Computed values

PBE+D3(BJ) predicts that O1-nickel dioxide (space group P-3m1, no. 164) (+1% biaxial strain in the (0001) plane) has a lattice constant a of 2.846 Å, a lattice constant c of 4.347 Å, a density of 4.938 g/cm³, a mean distance to the nearest neighbour of 1.889 Å, a shortest distance from Ni to its first shell of neighbours of 1.889 Å and a longest distance from Ni to its first shell of neighbours of 1.889 Å.
WC predicts that ordered Ba0.5Sr0.5WO3 (space group P4/mmm, no. 123) has a density of states at the Fermi level of 0.316 states/eV per atom.
DFT (PBE) gives SnIn4ZnN6 (space group Cm, no. 8) a volume of 15.4 Å³ per atom.
PBE+D3(BJ) gives CuAu-ordered GaP0.5As0.5 (+0.5% uniaxial strain along [001]) an energy relative to the unstrained cell of 0.147 meV/atom and a uniaxial stress, positive in tension of 0.434 GPa.
PBE+D3(BJ) gives ordered SnS1.5Se0.5 (space group P3m1, no. 156) (-1% biaxial strain in the (0001) plane) a lattice constant a of 3.672 Å, a lattice constant c of 23.69 Å, a density of 4.953 g/cm³, a mean distance to the nearest neighbour of 2.609 Å, a shortest distance from S to its first shell of neighbours of 2.583 Å and a longest distance from S to its first shell of neighbours of 2.587 Å.
DFT (r2SCAN) predicts that silica (space group Imma, no. 74) (+1.6% biaxial strain in the (100) plane) (remark: without LO-TO splitting) has a highest zone-center phonon of 1221 cm⁻¹. As measured, unstrained SiO2 (P42/mnm) has a highest zone-centre phonon of 966.2 cm⁻¹ (Raman).
DFT (PBE) gives zinc-blende InSb (space group F-43m) (+3% biaxial strain in the (001) plane) an energy relative to the unstrained cell of 10.20 meV/atom and a mean in-plane stress, positive in tension of 1.477 GPa.
DFT (PBEsol) predicts that Ni9Fe2Mn (space group Cmmm, no. 65) (+1.6% biaxial strain in the (001) plane, other dimensions held) has a mean distance to the nearest neighbour of 2.479 Å, a shortest distance from Mn to its first shell of neighbours of 2.510 Å and a longest distance from Mn to its first shell of neighbours of 2.536 Å.
PBE0 gives yttrium fluoride (space group Pm-3m, no. 221) a calculated band gap of 9.97 eV.
DFT (PBEsol) predicts that ordered Ta0.25Nb0.75Co2 (space group P3m1, no. 156) (spins ferromagnetic) has a density of states within about 0.4 eV of the Fermi level of 1.452 states/eV per atom, a spin polarisation near the Fermi level of -5.09 % and a largest spin moment on one atom of 0.414 μB.
DFT (PBEsol) predicts that Al2CS (space group P3m1) has an electron effective mass of 0.37 electron masses.
PET-MAD-S 1.6 (machine-learned potential) predicts that ScCsCl4 (space group P42/nmc, no. 137) has a volume of 38.4 Å³ per atom.